| Formula | Symmetry | Case | experiment | Method | Remark | Atomic volume [Å^3/atom] |
|---|---|---|---|---|---|---|
| TiRuAl5 | P4/mmm | - | - | rMS-RPBEl | - | 16 |
| delafossite CuScO2 | R-3m | - | volume 12.75 Å³/atom (diffraction) | DFT (r2SCAN) | - | 13 |
| VPtSe3Te | C2/m, No. 12 | - | - | r2SCAN+rVV10 | - | 22 |
| Ta4V3CrFe4 | P2/m, No. 10 | - | - | DFT (r2SCAN) | - | 13 |
| WMoIrCu | Pmm2, No. 25 | +2% uniaxial deformation along [010] | - | DFT-PBEsol | - | 14 |
| InSbO4 | Cmcm | - | - | mBEEF | - | 15 |
| C6Cl2N2S4 | P21/c, No. 14 | biaxial ε∥ = -1.2%, (001) plane | unstrained C6Cl2N2S4 (P21/c): volume 16.90 Å³/atom (293 K, diffraction) | r2SCAN+D4 | - | 16 |
| La2NiZrO6 | R-3 | - | - | DFT-PBEsol | not the ground state | 13 |
| B11 TiAu | P4/nmm, No. 129 | -0.8% uniaxial deformation along [001] | unstrained TiAu (Pm-3m): volume 17.23 Å³/atom (diffraction) | DFT (r2SCAN) | - | 17 |
| Cu3Ag | I4/mmm | - | - | DFT-PBEsol | - | 13 |
| CuHgInTe3 | Cm, No. 8 | - | - | DFT (r2SCAN) | - | 32 |
| ordered In0.4Ga0.6P0.8Sb0.2 | Cm, No. 8 | +1.2% uniaxial deformation along [010] | - | DFT (r2SCAN) | - | 24 |
| Mg2Y6N | Fm-3m, No. 225 | biaxial ε∥ = -0.8%, (001) plane | - | hybrid DFT (HSE06) | - | 27 |
| CsO2Cl | Cmcm, No. 63 | - | - | DFT-PBEsol | - | 23 |
| Fe2Ru9Pd | P4/mmm | - | - | DFT (r2SCAN) | doubtful | 13 |
| In2GaP2As | Cm, No. 8 | - | - | MACE-MPA-0 (machine-learned potential) | - | 26 |
| Zr2MnS4 | Fd-3m, No. 227 | non-spin-polarized | - | DFT-PBEsol | - | 19 |
| CO2 | R-3c | at 1 GPa | CO2 (Pa-3) at ambient pressure: volume 14.82 Å³/atom (150 K, diffraction) | HSE06+D3 | - | 14 |
| MnP-type zirconium monotelluride | - | at p = 2 GPa | ZrTe (Pnma) at ambient pressure: volume 24.20 Å³/atom (293 K, diffraction) | DFT (LDA) | - | 23 |
| Ca2Al2Se5 | P-3m1, No. 164 | - | - | r2SCAN+D3(BJ) | - | 26 |
| Ta2Pd2AlIn | P-4m2 | - | - | SevenNet-l3i5 (machine-learned potential) | - | 19 |
| Ca3Zn3Hg | Imm2 | - | - | DFT (r2SCAN) | - | 25 |
| Nb4Au3 | P6/mmm | - | - | HISS | - | 18 |
| CsAgS3 | C2/c, No. 15 | biaxial ε∥ = +2%, (001) plane | - | PET-OMat-S (machine-learned potential) | - | 32 |